Simulation summary

Task: estimate the PBE0-1/3 result for triclinic Y2Cl2I3Br in P1, no. 1 (using the Sc2Cl2I3Br cell parameters).
Answer: calculated band gap 4.70 eV

Task: estimate the HSE06 hybrid DFT result for orthorhombic GaCsH2 in Cmcm, no. 63.
Answer: calculated band gap 1.60 eV

Task: estimate the HSE06 hybrid DFT result for CsCl-type ZrCo (remark: not the ground state).
Answer: calculated band gap 0.00 eV

Task: estimate the r2SCAN meta-GGA result for rhombohedral SbScO3 in R3m, no. 160.
Answer: calculated band gap 3.89 eV

Task: estimate the HSE06 hybrid DFT result for BeHgZnS3 in Imm2.
Answer: calculated band gap 2.34 eV

Q: What does r2SCAN meta-GGA give for rhombohedral AlY3N4 in R3m, no. 160 (using the In3AlN4 cell parameters)?
A: The calculated band gap is 2.23 eV.

Q: What does DD-r2SCANH give for monoclinic PdTlRbF3Br in Pm, no. 6 (under biaxial strain of -2% in the (001) plane)?
A: The calculated band gap is 4.30 eV.

Task: estimate the HSE06 hybrid DFT result for monoclinic SnCuSeS2 in C2/m, no. 12 (using the PdSnSeS2 cell parameters).
Answer: calculated band gap 0.00 eV

Q: What does HISS give for monoclinic Ca2N2Cl in C2/c, no. 15 (remark: doubtful: a missing or small moment may come from starting with too little spin, or none)?
A: The calculated band gap is 0.00 eV.

Task: estimate the HSE06 hybrid DFT result for SrPd2In in R-3m.
Answer: calculated band gap 0.00 eV

Q: What does revTPSS give for LaAuMn2 in R3m (remark: not the ground state)?
A: The calculated band gap is 0.00 eV.

Q: What does DFT-LDA give for orthorhombic GaScY2N4 in Pmmm, no. 47 (using the Y2ScInN4 cell parameters)?
A: The calculated band gap is 0.27 eV.

Q: What does GW (G0W0 from PBE) give for half-Heusler YNiBi in F-43m (at 2 GPa) (remark: doubtful: the step to a band edge, which was taken from another method's bands, may not hold here)?
A: The calculated band gap is 0.73 eV.

Task: estimate the HSE06 hybrid DFT result for RuZn2 in P4/mmm.
Answer: calculated band gap 0.00 eV

When unstrained CsPbCO3F (P-6m2) is measured, the band gap is 4.1 eV (experimental value quoted from Tran et al. 2014).
Task: estimate the PBEsol0 result for CsPbCO3F in P-6m2 (+1.5% biaxial strain in the (0001) plane).
Answer: calculated band gap 5.53 eV

Q: What does HSE06 hybrid DFT give for orthorhombic Ti2WVSi4 in Pmm2, no. 25?
A: The calculated band gap is 0.00 eV.

Q: What does B1WC give for monoclinic Zn3SSeTe in Cm, no. 8?
A: The calculated band gap is 1.98 eV.

Task: estimate the r2SCAN meta-GGA result for half-Heusler NbCoSb (using the CoZnSb cell parameters).
Answer: calculated band gap 0.00 eV

Task: estimate the GAM result for VPt3 in Pm-3m (+3% uniaxial strain along [001]).
Answer: calculated band gap 0.00 eV

Task: estimate the HISS result for NiSnIn in Imma.
Answer: calculated band gap 0.00 eV

Task: estimate the HSE06 hybrid DFT result for tetragonal TiSi2C3 in I-4m2, no. 119 (under uniaxial strain of +1.5% in the [001] direction).
Answer: calculated band gap 1.64 eV

Q: What does HSE06 hybrid DFT give for monoclinic Ag3ScAs2O8 in C2/m, no. 12?
A: The calculated band gap is 2.63 eV.

Experiment gives unstrained MoN (P63mc) a band gap of 0 eV (a metal, no gap).
Task: estimate the DFT-LDA result for hexagonal molybdenum mononitride in P6_3/mmc, no. 194 (under biaxial strain of +2.4% in the (11-20) plane).
Answer: calculated band gap 0.00 eV

Q: What does DD-r2SCANH give for KCaBr3 in Cmcm (-1.5% biaxial strain in the (001) plane)?
A: The calculated band gap is 7.43 eV.

Task: estimate the HSE06 hybrid DFT result for orthorhombic SnMg2GeN4 in Pmn2_1, no. 31 (under uniaxial strain of -1% in the [100] direction).
Answer: calculated band gap 2.80 eV

Q: What does DFT (PBEsol) give for orthorhombic TaRbS3 in Amm2, no. 38?
A: The calculated band gap is 0.00 eV.

Q: What does HSE06 hybrid DFT give for monoclinic ordered Mg0.5Cd0.5Te in Cm, no. 8?
A: The calculated band gap is 2.33 eV.

Task: estimate the HSE06 hybrid DFT result for triclinic Ga3InS4Te2 in P1, no. 1.
Answer: calculated band gap 2.47 eV

Task: estimate the r2SCAN meta-GGA result for trigonal Al3In3P2As4 in P3m1, no. 156.
Answer: calculated band gap 1.06 eV

Experimentally, Mg3La (Fm-3m) has a band gap of 0 eV (a metal, no gap).
Task: estimate the HSE06 hybrid DFT result for hexagonal Mg3La in P6_3/mmc, no. 194.
Answer: calculated band gap 0.00 eV

Q: What does evGW0@r2SCAN give for rhombohedral PbCaTe2 in R-3m, no. 166?
A: The calculated band gap is 2.31 eV.

Q: What does HSE06 hybrid DFT give for Ge3S2Se2Te2 in P3m1?
A: The calculated band gap is 0.00 eV.